{"compound": "HfMoNi6", "space_group": "P-6m2", "method": "r2SCAN+rVV10", "average volume per atom [Å³/atom]": 11.9}
{"compound": "ordered LuScS2Br1.5Cl0.5", "space_group": "No. 42", "method": "r2SCAN+D3(BJ)", "average volume per atom [Å³/atom]": 26.0}
{"compound": "BeO", "space_group": "No. 87", "system": "+3% biaxial strain in the (001) plane", "method": "r²SCAN", "average volume per atom [Å³/atom]": 8.4, "observed": "unstrained BeO (P63mc): volume = 6.90 Å³/atom (diffraction)"}
{"compound": "YAg2Zn2", "space_group": "I4/mmm", "system": "-1.2% biaxial strain in the (110) plane", "method": "HSEsol", "average volume per atom [Å³/atom]": 18.7}
{"compound": "TiReSSe3", "space_group": "No. 156", "method": "LDA", "average volume per atom [Å³/atom]": 18.9}
{"compound": "spinel CdIn2O4", "space_group": "Fd-3m", "system": "-0.5% uniaxial strain along [001]", "method": "r2SCAN+D4", "average volume per atom [Å³/atom]": 13.8, "observed": "unstrained CdIn2O4 (Fd-3m): volume = 13.75 Å³/atom (diffraction)"}
{"compound": "AgHg2GaSe4", "space_group": "No. 121", "method": "PET-OMat-S+D3(BJ) (machine-learned potential)", "average volume per atom [Å³/atom]": 27.1}
{"compound": "TaNiCu2", "space_group": "No. 99", "method": "GGA-PBEsol", "average volume per atom [Å³/atom]": 12.6}
{"compound": "TaAu5", "space_group": "No. 38", "method": "PET-OMat-S (machine-learned potential)", "average volume per atom [Å³/atom]": 17.7}
{"compound": "W5Ru", "space_group": "Cmmm", "method": "PET-OMat-S (machine-learned potential)", "average volume per atom [Å³/atom]": 15.9}
{"compound": "LuScS2BrCl", "space_group": "No. 25", "method": "vdW-DF", "average volume per atom [Å³/atom]": 26.8}
{"compound": "Sc2InGaO6", "space_group": "P-3m1", "system": "-1% uniaxial strain along [0001]", "method": "SG4", "average volume per atom [Å³/atom]": 12.1}
{"compound": "Ba2MgAs2", "space_group": "No. 36", "method": "PET-MAD-S 1.6 (machine-learned potential)", "average volume per atom [Å³/atom]": 32.7}
{"compound": "V2S3", "space_group": "No. 167", "method": "GGA-PBEsol", "average volume per atom [Å³/atom]": 15.0}
{"compound": "LaCo2GeP", "space_group": "No. 107", "method": "GGA-PBEsol", "average volume per atom [Å³/atom]": 15.7}
{"compound": "In5N2P2As", "space_group": "No. 160", "system": "+1.6% biaxial strain in the (0001) plane", "method": "PET-MAD-S 1.6 (machine-learned potential)", "average volume per atom [Å³/atom]": 22.3}
{"compound": "Hg6Se4TeS", "space_group": "Cm", "method": "r²SCAN", "average volume per atom [Å³/atom]": 29.9}
{"compound": "CuTi2As3", "space_group": "P-4m2", "method": "HSE", "average volume per atom [Å³/atom]": 15.9}
{"compound": "TaMoCoPt", "space_group": "No. 47", "method": "r2SCAN+rVV10", "average volume per atom [Å³/atom]": 14.4}
{"compound": "TlAt", "space_group": "No. 225", "method": "r2SCAN+rVV10", "average volume per atom [Å³/atom]": 44.2}
{"compound": "GdCuMnGe2", "space_group": "No. 119", "system": "-3.6% biaxial strain in the (100) plane", "method": "r²SCAN", "average volume per atom [Å³/atom]": 16.8}
{"compound": "CuAg3Si2Se6", "space_group": "No. 1", "method": "r²SCAN", "average volume per atom [Å³/atom]": 23.7}
{"compound": "In3Al3NP5", "space_group": "P3m1", "system": "at 3 GPa", "method": "N12", "average volume per atom [Å³/atom]": 20.0}
{"compound": "Pd6CuAu2Zn3", "space_group": "No. 65", "system": "at 5 GPa", "method": "PET-OMat-S (machine-learned potential)", "average volume per atom [Å³/atom]": 14.6}